Relaxed structures from a DFT study of Be on C's site in Si2CN4 (Aea2)

They can include metastable forms and reference structures, such as a clean host or a free molecule. Learned potentials proposed many of the starting structures, and made any amorphous part.

A periodic cell (1 Be, 11 C, 48 N and 24 Si atoms, charge +4), relaxed in DD-RSH-CAM with forces of up to 0.14 eV/Å left:
84
Lattice="10.9346 0 0 5.4673 -6.963 -7.2743 5.4673 6.963 -7.2743" pbc="T T T"
C 16.34 -0.006 -14.36
N 10.842 0.001 -14.32
N 13.713 -1.085 -12.633
C 13.559 0.092 -12.254
N 19.269 -1.14 -11.971
N 13.4 1.223 -12.024
C 19.137 0.048 -11.909
N 19.017 1.234 -11.833
Si 7.657 -4.14 -9.681
Si 13.14 -4.12 -9.703
Si 10.404 -2.804 -9.688
Si 15.806 -2.758 -9.73
Si 11.452 2.8 -9.706
Si 16.91 2.795 -9.724
Si 14.159 4.192 -9.677
Si 8.686 4.162 -9.606
C 10.92 -0.003 -9.479
C 16.353 0.017 -9.471
N 11.155 1.166 -9.5
N 16.51 1.193 -9.461
N 10.692 -1.172 -9.423
N 16.187 -1.164 -9.427
N 10.227 3.758 -8.951
N 11.634 -3.765 -8.934
N 17.076 -3.69 -8.93
N 8.91 -3.259 -8.922
N 14.353 -3.174 -8.93
N 7.467 3.156 -8.94
N 12.936 3.232 -8.928
N 15.681 3.746 -8.932
Si 11.501 -4.139 -7.267
Si 6.069 -3.529 -7.288
Si 8.824 -2.781 -7.283
Si 14.132 -2.778 -7.274
Si 7.659 2.758 -7.296
Si 13.089 2.786 -7.278
Si 15.77 3.801 -7.282
Si 10.47 4.094 -7.31
N 11.194 -5.847 -7.074
N 8.448 -1.156 -7.093
C 13.605 0.003 -7.066
N 10.414 5.81 -7.053
N 16.087 5.914 -7.07
N 13.763 -1.173 -7.04
C 8.267 0.016 -7.047
N 8.079 1.194 -6.954
N 13.452 1.182 -7.047
Be 8.693 5.571 -7.022
N 8.861 3.857 -6.616
N 12.989 -3.785 -6.493
N 7.512 -3.647 -6.501
N 10.258 -3.24 -6.493
N 15.66 -3.086 -6.455
N 6.174 3.209 -6.496
N 11.625 3.208 -6.484
N 14.321 3.73 -6.486
Si 8.688 4.207 -4.894
Si 13.138 -4.107 -4.806
Si 7.63 -4.022 -4.821
Si 10.407 -2.785 -4.835
Si 11.426 2.829 -4.817
Si 5.98 2.868 -4.798
Si 14.156 4.18 -4.811
Si 4.888 -2.706 -4.747
N 10.732 -1.144 -4.644
C 10.886 0.037 -4.625
C 5.479 0.073 -4.562
N 5.67 1.246 -4.554
N 11.037 1.222 -4.558
N 5.291 -1.104 -4.524
N 6.123 -3.718 -4.088
N 11.617 -3.745 -4.083
N 8.89 -3.166 -4.067
N 12.937 3.203 -4.056
N 7.48 3.331 -4.084
N 4.744 3.82 -4.089
N 10.191 3.865 -4.132
N 3.361 -3.048 -4.025
N 8.043 1.21 -2.291
C 8.229 0.036 -2.236
N 8.428 -1.138 -2.121
N 2.42 1.103 -2.143
C 2.626 -0.023 -1.893
N 2.822 -1.199 -1.511

A periodic cell (1 Be, 11 C, 48 N and 24 Si atoms, charge +3, net moment 1 μB), relaxed in DD-RSH-CAM with forces of up to 0.15 eV/Å left:
84
Lattice="10.9346 0 0 5.4673 -6.963 -7.2743 5.4673 6.963 -7.2743" pbc="T T T"
C 16.401 0.018 -14.373
N 11.019 -0.786 -13.139
C 13.662 0.039 -11.983
C 19.202 0.016 -11.954
N 18.886 1.138 -11.951
N 13.481 1.218 -12.005
N 13.799 -1.145 -11.921
N 19.656 -1.137 -11.9
Be 10.414 -1.346 -11.633
N 10.811 -1.125 -10.018
Si 15.831 -2.743 -9.765
Si 7.686 -4.13 -9.709
Si 13.163 -4.137 -9.726
Si 10.442 -2.827 -9.716
C 10.988 0.058 -9.679
Si 16.937 2.834 -9.726
Si 11.464 2.907 -9.714
Si 8.705 4.181 -9.708
Si 14.197 4.189 -9.712
N 16.201 -1.14 -9.477
C 16.388 0.038 -9.516
N 11.143 1.196 -9.493
N 16.586 1.208 -9.504
N 11.664 -3.707 -8.954
N 17.115 -3.643 -8.964
N 8.942 -3.171 -8.978
N 14.372 -3.172 -8.967
N 7.492 3.225 -8.96
N 12.958 3.238 -8.965
N 10.215 3.791 -8.958
N 15.7 3.767 -8.96
Si 11.484 -4.152 -7.29
Si 6.111 -3.545 -7.327
Si 8.834 -2.762 -7.305
Si 14.154 -2.78 -7.314
Si 7.701 2.819 -7.31
Si 13.085 2.81 -7.312
Si 15.849 3.958 -7.3
Si 10.391 4.185 -7.287
N 8.451 -1.146 -7.152
N 11.114 -5.767 -7.095
N 13.793 -1.168 -7.073
C 8.28 0.035 -7.132
C 13.616 0.01 -7.105
N 8.109 1.207 -7.086
N 13.432 1.184 -7.101
N 10.76 5.805 -7.051
N 5.447 5.704 -6.904
N 12.997 -3.783 -6.541
N 7.542 -3.647 -6.526
N 10.285 -3.174 -6.532
N 15.687 -3.117 -6.51
N 6.169 3.106 -6.541
N 11.609 3.214 -6.536
N 14.338 3.741 -6.543
N 8.875 3.813 -6.548
Si 13.118 -4.107 -4.871
Si 10.414 -2.782 -4.859
Si 6.028 2.771 -4.868
Si 11.423 2.817 -4.876
Si 14.129 4.102 -4.896
Si 8.714 4.187 -4.886
Si 7.684 -4.105 -4.848
Si 4.915 -2.775 -4.807
N 10.743 -1.153 -4.643
N 5.26 -1.149 -4.589
C 5.405 0.031 -4.573
C 10.929 0.021 -4.642
N 11.117 1.199 -4.599
N 5.538 1.218 -4.512
N 4.801 3.873 -4.184
N 6.158 -3.744 -4.115
N 11.632 -3.748 -4.113
N 3.424 -3.217 -4.097
N 8.906 -3.165 -4.102
N 7.498 3.219 -4.119
N 12.935 3.233 -4.097
N 10.219 3.802 -4.132
N 2.891 -1.143 -2.247
N 8.431 -1.145 -2.165
C 2.695 0.03 -2.233
C 8.221 0.028 -2.214
N 2.495 1.209 -2.18
N 8.01 1.2 -2.21

A periodic cell (1 Be, 11 C, 48 N and 24 Si atoms, charge +2), relaxed in DD-RSH-CAM with forces of up to 0.12 eV/Å left:
84
Lattice="10.9346 0 0 5.4673 -6.963 -7.2743 5.4673 6.963 -7.2743" pbc="T T T"
C 16.438 -0.078 -14.36
N 19.336 -1.268 -11.947
N 13.849 -1.236 -11.94
C 13.695 -0.053 -11.95
C 19.179 -0.091 -11.889
N 13.538 1.13 -11.919
N 19.008 1.089 -11.8
Si 17.019 2.787 -9.759
Si 7.715 -4.192 -9.677
Si 13.23 -4.107 -9.667
Si 10.464 -2.838 -9.692
Si 15.944 -2.781 -9.732
Si 11.505 2.783 -9.723
Si 8.774 4.123 -9.709
Si 14.231 4.134 -9.731
N 10.773 -1.198 -9.479
N 16.3 -1.148 -9.545
C 11.008 -0.029 -9.497
C 16.435 0.028 -9.518
N 11.248 1.139 -9.469
N 16.555 1.215 -9.435
N 7.551 3.153 -8.959
N 10.273 3.712 -8.956
N 15.755 3.744 -8.957
N 11.712 -3.786 -8.942
N 17.163 -3.703 -8.938
N 8.976 -3.268 -8.94
N 14.434 -3.108 -8.947
N 13.002 3.236 -8.944
Be 14.254 -5.453 -7.443
Si 11.541 -4.246 -7.298
Si 6.027 -3.964 -7.27
Si 8.831 -2.883 -7.277
Si 14.268 -2.757 -7.267
Si 7.76 2.724 -7.309
Si 13.1 2.76 -7.298
Si 15.83 3.574 -7.312
Si 10.422 4.084 -7.286
N 15.831 -5.325 -7.212
N 11.224 -5.874 -7.086
C 8.277 -0.082 -7.087
C 13.565 -0.053 -7.062
N 8.03 1.086 -7.107
N 13.503 1.133 -7.134
N 8.518 -1.245 -7.025
N 10.737 5.723 -7.049
N 13.618 -1.244 -6.949
N 15.45 -6.401 -6.787
N 13.206 -4.056 -6.614
N 7.566 -3.808 -6.524
N 10.348 -3.279 -6.522
N 15.807 -2.933 -6.505
N 6.239 3.104 -6.496
N 11.651 3.154 -6.512
N 14.394 3.639 -6.509
N 8.933 3.683 -6.518
Si 7.722 -4.199 -4.854
Si 10.477 -2.851 -4.868
Si 8.788 4.104 -4.858
Si 13.245 -4.248 -4.837
Si 5.004 -2.775 -4.802
Si 6.07 2.765 -4.785
Si 11.507 2.769 -4.838
Si 14.249 4.066 -4.821
N 10.806 -1.222 -4.623
C 10.973 -0.042 -4.647
N 11.131 1.139 -4.624
N 5.696 1.156 -4.573
C 5.521 -0.019 -4.499
N 5.348 -1.188 -4.367
N 6.216 -3.796 -4.114
N 11.723 -3.801 -4.143
N 3.49 -3.235 -4.109
N 8.962 -3.23 -4.101
N 7.593 3.116 -4.071
N 13.025 3.12 -4.083
N 4.841 3.737 -4.091
N 10.293 3.746 -4.101
N 8.486 -1.111 -2.27
N 2.94 -1.215 -2.201
C 2.721 -0.044 -2.187
C 8.334 0.035 -2.083
N 2.49 1.126 -2.128
N 8.217 1.237 -1.784

A periodic cell (1 Be, 11 C, 48 N and 24 Si atoms, charge +1, net moment 1 μB), relaxed in DD-RSH-CAM with forces of up to 0.16 eV/Å left:
84
Lattice="10.9346 0 0 5.4673 -6.963 -7.2743 5.4673 6.963 -7.2743" pbc="T T T"
C 16.415 -0.009 -14.316
N 13.6 -1.14 -12.654
C 13.533 0 -12.176
C 19.152 0.107 -11.866
N 19 1.291 -11.852
N 19.309 -1.076 -11.834
N 13.44 1.113 -11.812
Si 7.638 -4.166 -9.721
Si 13.112 -4.089 -9.689
Si 10.357 -2.802 -9.656
Si 15.856 -2.813 -9.678
Si 16.881 2.844 -9.668
Si 14.186 4.203 -9.676
Si 11.466 2.824 -9.643
Si 8.692 4.179 -9.588
C 16.384 0.006 -9.479
N 16.478 1.197 -9.485
N 10.649 -1.152 -9.41
N 16.283 -1.19 -9.439
C 10.887 0.017 -9.426
N 11.128 1.186 -9.402
N 17.036 -3.909 -8.932
N 11.609 -3.732 -8.914
N 8.849 -3.259 -8.912
N 14.349 -3.156 -8.917
N 7.484 3.143 -8.933
N 12.983 3.227 -8.911
N 10.239 3.809 -8.931
N 15.711 3.885 -8.917
Si 5.966 -4.381 -7.26
Si 7.622 2.743 -7.267
Si 10.43 4.13 -7.259
Si 15.926 4.411 -7.266
N 6.186 -6.618 -7.156
Si 11.448 -4.133 -7.245
Si 8.659 -2.896 -7.245
Si 14.203 -2.804 -7.239
Si 13.216 2.877 -7.238
N 5.708 6.023 -7.135
Be 7.316 6.115 -7.082
N 11.168 -5.798 -7.042
N 8.229 -1.279 -6.996
N 14.025 -1.128 -7.006
C 8.039 -0.099 -7.038
C 13.814 0.053 -7.022
N 7.832 1.079 -7.04
N 13.615 1.234 -6.999
N 10.708 5.783 -7.002
N 7.471 -3.954 -6.498
N 12.927 -3.677 -6.471
N 15.672 -3.403 -6.468
N 10.178 -3.229 -6.491
N 11.678 3.22 -6.504
N 6.16 3.32 -6.507
N 8.931 3.623 -6.545
N 14.39 3.949 -6.511
Si 8.676 4.153 -4.938
Si 7.639 -4.165 -4.793
Si 13.122 -4.045 -4.796
Si 4.933 -2.812 -4.822
Si 10.364 -2.785 -4.837
Si 5.948 2.881 -4.85
Si 11.43 2.864 -4.846
Si 14.177 4.252 -4.824
N 5.341 -1.164 -4.743
N 10.672 -1.126 -4.671
C 5.492 0.025 -4.726
C 10.873 0.05 -4.656
N 5.647 1.21 -4.676
N 11.074 1.228 -4.6
N 11.605 -3.702 -4.056
N 8.866 -3.205 -4.071
N 7.453 3.309 -4.075
N 12.933 3.266 -4.083
N 4.729 3.811 -4.058
N 10.18 3.857 -4.107
N 6.143 -3.774 -4.046
N 3.392 -3.036 -4.022
N 2.571 1.113 -2.339
N 8.34 -1.126 -2.219
C 8.178 0.055 -2.25
N 8.012 1.236 -2.245
C 2.671 -0.016 -2.031
N 2.74 -1.181 -1.609

A periodic cell (1 Be, 11 C, 48 N and 24 Si atoms, net moment 2 μB), relaxed in DD-RSH-CAM with forces of up to 0.27 eV/Å left:
84
Lattice="10.9346 0 0 5.4673 -6.963 -7.2743 5.4673 6.963 -7.2743" pbc="T T T"
C 16.402 0 -14.35
Be 10.935 0 -14.068
N 19.318 -1.226 -11.967
N 13.486 1.226 -11.972
N 13.845 -1.131 -11.885
C 13.672 0.05 -11.942
C 19.132 -0.05 -11.941
N 18.959 1.131 -11.887
Si 13.161 -4.16 -9.687
Si 7.676 -4.12 -9.676
Si 10.434 -2.829 -9.715
Si 15.857 -2.795 -9.692
Si 11.434 2.828 -9.716
Si 16.945 2.797 -9.692
Si 14.194 4.121 -9.674
Si 8.71 4.161 -9.684
C 10.935 -0.001 -9.554
N 10.794 -1.185 -9.54
N 16.105 -1.149 -9.471
C 16.402 0.001 -9.489
N 11.077 1.183 -9.539
N 16.699 1.151 -9.462
N 11.656 -3.768 -8.933
N 17.14 -3.638 -8.93
N 8.939 -3.196 -8.941
N 14.381 -3.226 -8.917
N 7.487 3.23 -8.919
N 12.929 3.196 -8.942
N 15.664 3.641 -8.929
N 10.215 3.767 -8.931
Si 11.482 -4.157 -7.266
Si 6.026 -3.928 -7.253
Si 8.809 -2.767 -7.282
Si 14.179 -2.824 -7.26
Si 7.692 2.824 -7.263
Si 13.062 2.767 -7.283
Si 15.842 3.928 -7.251
Si 10.386 4.157 -7.264
N 11.087 -5.782 -7.05
N 13.71 -1.224 -7.058
N 8.559 -1.117 -7.12
C 13.519 -0.053 -7.112
C 8.351 0.052 -7.113
N 13.308 1.115 -7.128
N 8.161 1.224 -7.068
N 10.783 5.782 -7.057
N 5.611 -5.514 -6.954
N 5.323 5.515 -6.951
N 12.994 -3.823 -6.506
N 7.535 -3.594 -6.5
N 10.281 -3.191 -6.499
N 15.7 -3.05 -6.492
N 6.171 3.049 -6.493
N 11.59 3.192 -6.5
N 14.333 3.595 -6.499
N 8.874 3.822 -6.505
Si 7.673 -4.083 -4.864
Si 14.198 4.084 -4.862
Si 13.143 -4.188 -4.835
Si 4.905 -2.783 -4.811
Si 10.422 -2.818 -4.826
Si 6.029 2.782 -4.811
Si 11.447 2.817 -4.827
Si 8.728 4.189 -4.834
N 10.789 -1.184 -4.592
C 10.935 0 -4.614
N 11.08 1.183 -4.59
N 5.195 -1.157 -4.492
C 5.468 -0.001 -4.519
N 5.741 1.156 -4.489
N 11.64 -3.787 -4.083
N 6.164 -3.727 -4.1
N 3.415 -3.226 -4.067
N 8.906 -3.178 -4.074
N 7.518 3.227 -4.07
N 12.963 3.179 -4.076
N 4.772 3.727 -4.1
N 10.232 3.788 -4.083
N 2.907 -1.154 -2.223
C 2.698 0.019 -2.196
C 8.237 -0.018 -2.196
N 8.032 1.155 -2.226
N 8.448 -1.192 -2.119
N 2.483 1.192 -2.121

A periodic cell (1 Be, 11 C, 48 N and 24 Si atoms, charge -1, net moment 1 μB), relaxed in DD-RSH-CAM with forces of up to 0.16 eV/Å left:
84
Lattice="10.9346 0 0 5.4673 -6.963 -7.2743 5.4673 6.963 -7.2743" pbc="T T T"
C 16.404 0.007 -14.358
Be 10.957 0.003 -14.11
N 19.301 -1.227 -11.947
N 13.862 -1.126 -11.883
C 19.119 -0.049 -11.936
C 13.686 0.057 -11.924
N 18.918 1.126 -11.878
N 13.525 1.235 -11.913
Si 13.159 -4.154 -9.692
Si 7.664 -4.118 -9.67
Si 10.425 -2.83 -9.715
Si 15.874 -2.814 -9.679
Si 11.439 2.833 -9.723
Si 16.941 2.799 -9.694
Si 14.194 4.119 -9.682
Si 8.715 4.162 -9.702
N 10.782 -1.182 -9.551
C 10.934 0.001 -9.569
N 16.124 -1.156 -9.474
C 16.411 -0.004 -9.488
N 11.086 1.185 -9.545
N 16.698 1.15 -9.46
N 11.655 -3.764 -8.935
N 17.129 -3.678 -8.921
N 8.933 -3.192 -8.939
N 14.377 -3.22 -8.929
N 7.489 3.235 -8.928
N 12.93 3.2 -8.938
N 15.668 3.653 -8.926
N 10.211 3.762 -8.934
Si 11.486 -4.144 -7.266
Si 8.788 -2.771 -7.277
Si 14.199 -2.828 -7.264
Si 7.694 2.826 -7.272
Si 13.052 2.762 -7.282
Si 10.382 4.16 -7.27
Si 6.004 -4.072 -7.22
Si 15.831 3.958 -7.235
N 11.098 -5.777 -7.06
N 13.672 -1.233 -7.083
N 8.579 -1.107 -7.126
C 13.5 -0.06 -7.122
C 8.371 0.06 -7.123
N 13.302 1.113 -7.123
N 8.189 1.234 -7.083
N 10.777 5.789 -7.066
N 5.703 -5.564 -6.782
N 5.207 5.498 -6.746
N 12.999 -3.819 -6.508
N 7.526 -3.575 -6.494
N 10.277 -3.188 -6.505
N 15.721 -2.993 -6.525
N 6.172 3.04 -6.516
N 11.58 3.195 -6.501
N 14.318 3.591 -6.501
N 8.871 3.831 -6.508
Si 7.655 -4.093 -4.879
Si 14.203 4.092 -4.865
Si 13.146 -4.191 -4.84
Si 4.914 -2.781 -4.844
Si 10.415 -2.821 -4.831
Si 6.027 2.788 -4.826
Si 11.448 2.825 -4.824
Si 8.727 4.198 -4.833
N 10.778 -1.181 -4.598
C 10.934 0.002 -4.62
N 11.089 1.184 -4.601
N 5.175 -1.146 -4.489
C 5.467 0.004 -4.526
N 5.759 1.158 -4.503
N 11.638 -3.781 -4.085
N 6.168 -3.695 -4.089
N 3.425 -3.231 -4.083
N 8.905 -3.184 -4.079
N 7.514 3.232 -4.078
N 12.959 3.191 -4.075
N 4.767 3.708 -4.092
N 10.229 3.787 -4.08
N 2.91 -1.161 -2.22
N 8.426 -1.191 -2.154
C 2.725 0.02 -2.225
C 8.229 -0.015 -2.208
N 2.547 1.196 -2.201
N 8.026 1.16 -2.227

A periodic cell (1 Be, 11 C, 48 N and 24 Si atoms, charge -2), relaxed in DD-RSH-CAM with forces of up to 0.13 eV/Å left:
84
Lattice="10.9346 0 0 5.4673 -6.963 -7.2743 5.4673 6.963 -7.2743" pbc="T T T"
C 16.407 0.035 -14.35
Be 10.628 -0.184 -13.874
N 13.864 -1.149 -11.899
C 13.703 0.034 -11.898
C 19.078 0.04 -11.797
N 13.559 1.215 -11.832
N 18.855 1.215 -11.847
N 19.258 -1.13 -11.68
Si 7.728 -4.054 -9.77
Si 13.195 -4.144 -9.688
Si 10.451 -2.815 -9.711
Si 15.948 -2.809 -9.673
Si 11.458 2.835 -9.724
Si 16.953 2.871 -9.68
Si 14.204 4.132 -9.661
Si 8.752 4.204 -9.708
N 11.007 1.21 -9.576
N 10.834 -1.168 -9.481
N 16.213 -1.134 -9.458
C 10.924 0.019 -9.548
C 16.423 0.038 -9.488
N 16.624 1.217 -9.478
N 12.968 3.149 -8.951
N 11.693 -3.742 -8.93
N 17.178 -3.736 -8.939
N 8.965 -3.177 -8.929
N 14.429 -3.214 -8.938
N 7.532 3.247 -8.94
N 10.254 3.805 -8.947
N 15.722 3.797 -8.905
Si 6.03 -4.305 -7.26
Si 11.498 -4.11 -7.263
Si 14.275 -2.868 -7.261
Si 8.764 -2.812 -7.271
N 13.035 0.96 -7.265
Si 13.05 2.654 -7.292
Si 7.719 2.828 -7.281
Si 10.419 4.172 -7.276
C 13.486 -0.135 -7.155
Si 15.779 3.972 -7.174
N 11.104 -5.747 -7.056
N 8.436 -1.159 -7.061
C 8.306 0.023 -7.113
N 8.187 1.209 -7.128
N 10.774 5.818 -7.056
N 5.689 -5.837 -6.971
N 13.909 -1.238 -7.019
N 13.006 -3.774 -6.505
N 7.557 -3.739 -6.512
N 10.283 -3.152 -6.498
N 15.773 -3.176 -6.53
N 6.216 3.089 -6.523
N 11.613 3.212 -6.522
N 14.363 3.277 -6.484
N 8.912 3.818 -6.513
N 15.553 5.365 -6.298
Si 14.47 4.376 -5.089
Si 7.7 -4.121 -4.861
Si 4.969 -2.812 -4.88
Si 13.15 -4.114 -4.827
Si 10.419 -2.743 -4.829
Si 6.067 2.805 -4.832
Si 11.57 2.917 -4.823
Si 8.78 4.178 -4.835
N 5.28 -1.168 -4.611
N 10.731 -1.092 -4.63
C 5.527 -0.004 -4.608
C 10.969 0.083 -4.632
N 5.783 1.158 -4.554
N 11.199 1.249 -4.599
N 6.202 -3.722 -4.094
N 11.656 -3.673 -4.066
N 3.466 -3.183 -4.092
N 8.924 -3.165 -4.07
N 7.577 3.202 -4.081
N 13.058 3.333 -4.132
N 4.847 3.735 -4.074
N 10.288 3.827 -4.083
C 2.779 0.063 -2.279
N 2.644 1.24 -2.319
N 8.347 -1.195 -2.165
N 2.931 -1.128 -2.214
C 8.202 -0.011 -2.196
N 8.035 1.169 -2.196

A periodic cell (12 C, 48 N and 24 Si atoms), relaxed in DD-RSH-CAM with forces of up to 0.15 eV/Å left:
84
Lattice="10.9346 0 0 5.4673 -6.963 -7.2743 5.4673 6.963 -7.2743" pbc="T T T"
C 10.935 0.006 -14.328
C 16.406 -0.005 -14.334
N 13.861 -1.174 -11.891
N 19.309 -1.174 -11.892
C 13.674 0.003 -11.912
C 19.134 0.005 -11.908
N 13.487 1.18 -11.892
N 18.956 1.183 -11.883
Si 7.671 -4.15 -9.683
Si 13.144 -4.139 -9.681
Si 10.405 -2.818 -9.678
Si 15.875 -2.817 -9.677
Si 11.468 2.818 -9.68
Si 16.933 2.818 -9.68
Si 8.731 4.142 -9.674
Si 14.201 4.151 -9.68
N 10.73 -1.175 -9.451
N 16.219 -1.177 -9.459
C 10.937 -0.001 -9.48
C 16.4 0.001 -9.484
N 11.143 1.173 -9.469
N 16.58 1.179 -9.468
N 11.64 -3.757 -8.92
N 17.105 -3.761 -8.921
N 8.905 -3.215 -8.922
N 14.37 -3.196 -8.918
N 7.502 3.194 -8.921
N 12.97 3.209 -8.922
N 10.237 3.759 -8.92
N 15.703 3.762 -8.921
Si 5.999 -4.141 -7.253
Si 11.478 -4.15 -7.254
Si 8.736 -2.823 -7.258
Si 14.204 -2.808 -7.251
Si 7.67 2.812 -7.252
Si 13.14 2.826 -7.255
Si 10.395 4.143 -7.253
Si 15.875 4.152 -7.255
C 8.201 -0.005 -7.058
C 13.67 0.01 -7.058
N 5.653 -5.779 -7.03
N 11.186 -5.801 -7.042
N 8.407 -1.179 -7.049
N 13.862 -1.166 -7.04
N 7.993 1.169 -7.026
N 13.477 1.186 -7.035
N 10.693 5.792 -7.037
N 16.215 5.792 -7.036
N 7.504 -3.758 -6.498
N 12.975 -3.751 -6.494
N 10.236 -3.22 -6.498
N 15.707 -3.194 -6.494
N 6.168 3.206 -6.497
N 11.638 3.216 -6.496
N 8.898 3.752 -6.492
N 14.37 3.767 -6.498
Si 7.675 -4.141 -4.83
Si 13.144 -4.14 -4.829
Si 4.941 -2.811 -4.826
Si 10.41 -2.818 -4.836
Si 5.996 2.824 -4.83
Si 11.463 2.822 -4.83
Si 8.731 4.145 -4.829
Si 14.198 4.15 -4.831
N 5.277 -1.17 -4.607
N 10.753 -1.174 -4.639
C 5.467 0.007 -4.627
C 10.937 0.003 -4.646
N 5.656 1.184 -4.605
N 11.119 1.181 -4.616
N 6.172 -3.754 -4.071
N 11.639 -3.756 -4.071
N 3.439 -3.201 -4.067
N 8.907 -3.197 -4.073
N 7.497 3.211 -4.07
N 12.969 3.203 -4.075
N 4.767 3.767 -4.072
N 10.235 3.765 -4.069
N 2.919 -1.182 -2.179
N 8.392 -1.173 -2.177
C 2.729 -0.006 -2.206
C 8.208 0.005 -2.213
N 2.537 1.171 -2.193
N 8.025 1.182 -2.208

A periodic cell (1 Be, 11 C, 48 N and 24 Si atoms, charge +1, net moment 3 μB), relaxed in HSE06 with forces of up to 0.14 eV/Å left:
84
Lattice="10.9346 0 0 5.4673 -6.963 -7.2743 5.4673 6.963 -7.2743" pbc="T T T"
C 16.399 -0.004 -14.329
Be 11.077 -0.023 -13.847
N 19.304 -1.239 -11.965
C 13.653 0.044 -11.954
N 13.443 1.225 -12.039
N 13.813 -1.14 -11.863
C 19.131 -0.054 -11.925
N 18.989 1.137 -11.858
Si 13.147 -4.167 -9.711
Si 7.679 -4.131 -9.691
Si 10.431 -2.832 -9.728
Si 15.837 -2.786 -9.717
Si 11.431 2.821 -9.725
Si 16.95 2.797 -9.708
Si 14.189 4.126 -9.682
Si 8.716 4.163 -9.709
N 10.821 -1.201 -9.521
C 10.934 -0.006 -9.539
N 11.047 1.188 -9.525
N 16.127 -1.162 -9.418
C 16.402 0.002 -9.445
N 16.675 1.165 -9.414
N 11.636 -3.801 -8.956
N 17.105 -3.684 -8.955
N 8.919 -3.17 -8.962
N 12.943 3.163 -8.968
N 10.226 3.79 -8.958
N 14.359 -3.213 -8.945
N 7.501 3.218 -8.948
N 15.687 3.69 -8.949
Si 11.471 -4.17 -7.281
Si 6.06 -3.861 -7.278
Si 14.148 -2.834 -7.285
Si 8.823 -2.744 -7.302
Si 7.708 2.841 -7.288
Si 13.057 2.757 -7.3
Si 15.825 3.938 -7.269
Si 10.394 4.159 -7.283
N 8.513 -1.113 -7.086
C 13.532 -0.062 -7.076
C 8.343 0.07 -7.085
N 13.353 1.117 -7.094
N 11.035 -5.774 -7.02
N 13.69 -1.247 -7.009
N 8.189 1.254 -7.036
N 10.826 5.767 -7.034
N 5.765 -5.51 -6.869
N 5.29 5.525 -6.825
N 13.001 -3.869 -6.533
N 7.543 -3.593 -6.513
N 10.291 -3.164 -6.522
N 15.688 -3.081 -6.522
N 6.171 3.075 -6.526
N 11.577 3.158 -6.525
N 14.323 3.625 -6.524
N 8.864 3.867 -6.533
Si 7.67 -4.072 -4.862
Si 14.192 4.077 -4.868
Si 8.728 4.187 -4.853
Si 13.135 -4.198 -4.849
Si 4.899 -2.79 -4.823
Si 10.427 -2.813 -4.841
Si 6.025 2.792 -4.833
Si 11.438 2.809 -4.844
N 10.82 -1.195 -4.557
C 5.473 -0.002 -4.562
C 10.928 -0.001 -4.582
N 11.035 1.194 -4.55
N 5.218 -1.171 -4.534
N 5.73 1.165 -4.532
N 6.148 -3.75 -4.122
N 11.622 -3.821 -4.108
N 3.403 -3.213 -4.099
N 8.902 -3.168 -4.088
N 7.521 3.212 -4.1
N 12.963 3.151 -4.094
N 4.774 3.735 -4.117
N 10.241 3.819 -4.111
N 2.884 -1.161 -2.216
C 2.697 0.02 -2.177
C 8.231 -0.022 -2.179
N 8.058 1.163 -2.217
N 8.417 -1.205 -2.08
N 2.495 1.202 -2.072

A periodic cell (1 Be, 11 C, 48 N and 24 Si atoms, charge +3, atomic moments summing to 0.7 μB), relaxed in r2SCAN with forces of up to 0.16 eV/Å left:
84
Lattice="10.9346 0 0 5.4673 -6.963 -7.2743 5.4673 6.963 -7.2743" pbc="T T T"
C 16.397 0.019 -14.35
N 11.035 -0.711 -13.134
N 13.523 1.223 -11.959
N 13.764 -1.175 -11.863
N 19.661 -1.134 -11.876
C 13.669 0.027 -11.939
C 19.19 0.018 -11.935
N 18.872 1.157 -11.922
Be 10.448 -1.315 -11.636
N 10.842 -1.134 -10
Si 15.831 -2.747 -9.78
Si 7.687 -4.129 -9.732
Si 13.159 -4.135 -9.743
Si 10.436 -2.832 -9.733
Si 16.931 2.834 -9.743
Si 11.467 2.896 -9.724
Si 8.709 4.171 -9.726
Si 14.197 4.191 -9.729
C 10.997 0.05 -9.631
C 16.382 0.037 -9.477
N 16.54 1.226 -9.453
N 16.235 -1.161 -9.43
N 11.131 1.205 -9.419
N 11.65 -3.73 -8.979
N 17.093 -3.699 -8.999
N 8.921 -3.135 -9.001
N 14.354 -3.139 -8.995
N 7.508 3.183 -8.99
N 12.977 3.204 -8.992
N 10.233 3.817 -8.984
N 15.719 3.812 -8.991
Si 6.104 -3.602 -7.353
Si 11.475 -4.145 -7.307
Si 8.811 -2.771 -7.313
Si 14.153 -2.783 -7.329
Si 7.694 2.823 -7.324
Si 13.101 2.819 -7.326
Si 15.856 4.01 -7.328
Si 10.389 4.183 -7.302
N 11.07 -5.747 -7.068
N 8.382 -1.171 -7.098
C 8.243 0.028 -7.084
C 13.656 0.02 -7.064
N 13.791 -1.178 -7.023
N 8.104 1.219 -7.023
N 13.512 1.215 -7.048
N 10.797 5.788 -7.013
N 5.483 5.763 -6.931
N 13 -3.803 -6.568
N 7.545 -3.723 -6.554
N 10.288 -3.139 -6.559
N 6.153 3.118 -6.568
N 11.6 3.181 -6.571
N 8.86 3.84 -6.575
N 14.334 3.801 -6.578
N 15.687 -3.151 -6.533
Si 7.687 -4.114 -4.858
Si 13.101 -4.109 -4.891
Si 10.406 -2.776 -4.875
Si 6.027 2.769 -4.891
Si 11.429 2.825 -4.897
Si 14.144 4.113 -4.917
Si 8.716 4.176 -4.901
Si 4.915 -2.797 -4.828
N 5.287 -1.174 -4.607
N 10.796 -1.167 -4.606
C 5.397 0.024 -4.591
C 10.943 0.026 -4.614
N 11.095 1.222 -4.558
N 5.489 1.229 -4.516
N 10.237 3.833 -4.159
N 4.817 3.887 -4.206
N 6.141 -3.796 -4.139
N 11.605 -3.778 -4.14
N 3.411 -3.212 -4.123
N 8.884 -3.127 -4.13
N 7.513 3.18 -4.147
N 12.956 3.219 -4.129
N 2.866 -1.163 -2.236
C 2.701 0.028 -2.226
C 8.21 0.027 -2.184
N 2.529 1.224 -2.158
N 8.029 1.217 -2.173
N 8.393 -1.163 -2.119
